Simulation summary

trigonal InGa₂As₂Sb in P3m1, #156
functional: DFT-PBE
remark: without LO-TO splitting
top zone-centre optical mode: 235 cm^-1

rhombohedral NiAgAl₂ in R-3m, #166
functional: WC
remark: without LO-TO splitting
top zone-centre optical mode: 328 cm^-1

monoclinic BiSbSeTe₂ in Pm, #6
functional: PET-OMAD-S+D3(BJ) (machine-learned potential)
remark: without LO-TO splitting
top zone-centre optical mode: 164 cm^-1

monoclinic PdPtS₂ in P2/m, #10
functional: MACE-MPA-0 (machine-learned potential)
remark: without LO-TO splitting
top zone-centre optical mode: 393 cm^-1

MgSiO3 in C2/m
functional: SevenNet-l3i5 (machine-learned potential)
remark: without LO-TO splitting
top zone-centre optical mode: 974 cm^-1
measured: MgSiO3 (R-3): highest zone-centre phonon 802 cm⁻¹ (powder, 293 K, Raman spectroscopy)

MoSiC2 in P63mc
functional: PET-MAD-S 1.6 (machine-learned potential)
remark: without LO-TO splitting
top zone-centre optical mode: 764 cm^-1

monoclinic HfSnS₂Se₂ in Pm, #6
functional: MACE-MPA-0+D3(BJ) (machine-learned potential)
remark: without LO-TO splitting
top zone-centre optical mode: 302 cm^-1

tetragonal PtCdPb in P4/nmm, #129
functional: SevenNet-l3i5 (machine-learned potential)
remark: without LO-TO splitting
top zone-centre optical mode: 117 cm^-1